PdMoTe$_{4}$ (P2/m); optB88-vdW; atomic volume: 27.2 Å3/atom
ScCu$_{2}$InO$_{4}$ (C2/m); GLLB-SC (remark: doubtful); hole effective mass (harmonic mean over directions): 3.106 m_0
Ti$_{3}$ZrO$_{8}$ (Pmm2), keeping the Hf$_{3}$ZrO$_{8}$ lattice; r2SCAN+rVV10 (remark: doubtful); hole effective mass (harmonic mean over directions): 1.543 m_0
Hf$_{2}$Al$_{3}$C$_{4}$ (P6$_{3}$/mmc), shear strain of +5.4% between the [0001] and [1$\bar{1}$00] directions; r2SCAN; mean nearest-neighbor separation: 2.082 Å; smallest first-neighbour distance of aluminum: 1.918 Å; maximum distance from Al to its first-shell neighbors: 2.069 Å
Ag2CuSn (I-4m2); rVV10 (remark: doubtful); avg. Fermi velocity v$_{F}$: 9.157 10⁵ m/s
NiAg (R$\bar{3}$m), uniaxially strained by +1% along [0001]; WC (remark: doubtful); mean density of states in a window of roughly ±0.2 eV centred on E$_{F}$: 1.023 states/eV per atom
CuAu-ordered InAlAs2 (P-4m2); PBEsol; computed bandgap energy: 0.64 eV
CdZnSe$_{2}$ (P3m1), uniaxially strained by +0.5% along [0001]; PBE0@PBE; computed bandgap energy: 2.31 eV [experimental value: unstrained CdZnSe2 (alloy, F-43m): band gap = 2.1 eV (experimental value quoted from Adachi's 2009 compilation)]